[PET-OMat-S (machine-learned potential)] LaTaO₄ (I4₁/a), +2.4% (001) biaxial strain: V/N = 14.8 Å³/atom [expt.: unstrained LaTaO4 (Cmc21): volume 13.70 Å³/atom (diffraction)]
[DFT-PBEsol] Rb₄Au₄SeS₃ (Imm2): V/N = 30.0 Å³/atom
[BEEF-vdW] Ti₃N₄ (R-3m) (remark: without LO-TO splitting): maximum zone-center phonon frequency (no LO-TO splitting) = 680 1/cm
[DFT (LDA)] P₂S₃ (P2₁/c): V/N = 20.0 Å³/atom
[GFN1-xTB (tight binding)] PtS (P42/mmc), -1.6% biaxial strain in the (110) plane (remark: doubtful: it relaxed to a cell whose proportions differ from the given one's by over 8%): min. optical phonon freq. at Γ (imag. as negative) = 76.00 1/cm
[HSE12] MoSi2-type Au₂Al (I4/mmm), +0.5% (001) biaxial strain: DOS within ~0.2 eV of EF = 0.202 states/eV per atom, average vF = 13.49 10⁵ m/s, E_strained − E_unstrained = 0.462 meV per atom, mean in-plane stress (negative in compression) = 0.888 GPa
[TM] Cu₂GeS₃ (Imm2), uniaxially strained by -2.25% along [010], zero transverse strain: DOS within ~0.2 eV of EF = 0.081 states/eV per atom
[DFT-PBEsol] Sr₂LuAgF₈ (I4/mmm): formation energy = -3.45 eV/atom
[DFT (r2SCAN)] NaScS₂ (P-3m1): conduction-band effective mass = 0.95 mₑ
[DFT (r2SCAN)] Sr₂MnSnO₆ (I4/m), -2.4% (001) biaxial strain: V/N = 11.7 Å³/atom
[rSCAN] NbCuAg (P63/mmc) (remark: doubtful: it includes the strain energy of another functional's geometry): alloy formation enthalpy from the P6/mmm parent compounds NbCu₂ and NbAg₂ = 32.10 meV per atom
[DFT-PBEsol] Zr₂PtPdGe₂ (P-6m2): K0 = 161 GPa
[Stillinger-Weber (force field)] Hg₄SSeTe₂ (I-42m): min. optical phonon freq. at Γ (imag. as negative) = 59.27 1/cm
[DFT-PBEsol] rutile MoO₂ (P4₂/mnm): min. optical phonon freq. at Γ (imag. as negative) = 146.0 1/cm
[PET-MAD-S 1.6 (machine-learned potential)] Ti₂WB₂ (P4/mbm): second-order elastic constant C44 = 158.9 GPa, Poisson's ratio (Voigt–Reuss–Hill average) = 0.204, longitudinal acoustic velocity (polycrystalline average) = 6.876 km/s, polycrystalline transverse sound velocity = 4.193 km/s, Debye temperature derived from elastic moduli = 610.2 K
[DFT (r2SCAN)] Sr₂Ru₄Ge₂AsP (Amm2): formation energy = -0.74 eV/atom